Calculated properties

compound; space group; system; method; calculated band gap [eV]; observed
LiCsGeF₆; P312; -; PBEsol+D3(BJ); 5.85; -
MgCd2ZnSTe3; Amm2; -; mTASK; 1.78; -
L10 PtCo; P4/mmm; -; revTPSS; 0.00; PtCo (phase not stated): band gap 0 eV (metallic, no gap)
AuV₂Ti₂; I4/mmm; -; r2SCAN; 0.00; -
AuCaO₂; C2/m; -; HSE06; 2.20; -
Ag₄ScY; C2/m; (010)-plane biaxial strain: +1.5%, cell clamped out of plane; HSE06; 0.00; -
GeTiO₄; Cc; under biaxial strain of -1% in the (100) plane; GW (G₀W₀@r²SCAN); 7.12; -
Ag2Hg2Sc2TeS5; P1; -; HSE06; 1.57; -
MoLuO₄Cl; P-1; under biaxial strain of -1% in the (001) plane; optPBE-vdW; 2.95; -
ZnRh₂Hf; Fm-3m; using the HfAu₂Zn cell parameters; SCAN; 0.00; -
NiMn₃As; P-4m2; -; HSE06; 0.00; -
In₃CuPd₄; P4/mmm; -; r2SCAN; 0.00; -
Bi₂SrO₄; C2/m; under biaxial strain of +1.5% in the (100) plane; HSE06+D3(BJ); 3.72; -
HgCu₂SiSTe₂Se; Cm; +2.4% [001]/[010] shear strain; HISS; 1.34; -
Lu2AsPO8; I-4m2; -; HLE16; 4.65; -
HfZrNbTe6; P3m1; -; HSE12s+SOC; 0.00; -
Ga₂InLuN₄; P3m1; using the ScInGa₂N₄ cell parameters; HSE06; 2.08; -
Ru₂RhTa; I-4m2; using the TaRhCu₂ cell parameters; r2SCAN; 0.00; -
VZrHf₂N₄; P-6m2; using the Hf₂ZrTiN₄ cell parameters; PBEsol; 0.00; -
Mo₂V₄N₃; C2; -; PBEsol+SOC; 0.00; -
Cu₂Sc₂Ba₃O₅S₂; I4/mmm; uniaxial [001] strain of -1.5%; r²SCAN50; 5.90; unstrained Cu2Sc2Ba3O5S2 (I4/mmm): band gap 3.27 eV (powder, diffuse reflectance)
SeO2; P212121; -; HSE06; 4.75; -
Zn3CdS4; P-43m; -; LDA; 1.52; Cd0.25Zn0.75S (alloy, P63mc): band gap 3.2 eV (film, optical absorption)
ordered Ge₀.₂Si₀.₈C; Imm2; using the SnSi₄C₅ cell parameters; LDA; 1.36; -